According to r2SCAN meta-GGA, TiNb2 (space group Cmcm) (no spin) has a mean atomic volume of 17.6 Å3/atom.

At the r2SCAN meta-GGA level, Ruddlesden-Popper SrLa2Al2O7 (space group I4/mmm, #139) shows a mean atomic volume of 12.1 Å3/atom.

According to r2SCAN meta-GGA, CuInTeS (space group I212121, #24) has a mean atomic volume of 25.5 Å3/atom.

At the r2SCAN+U level, V3O5 (space group P-1) shows a mean atomic volume of 10.3 Å3/atom. Experiment gives V3O5 (C2/c) a volume of 10.17 Å³/atom (diffraction).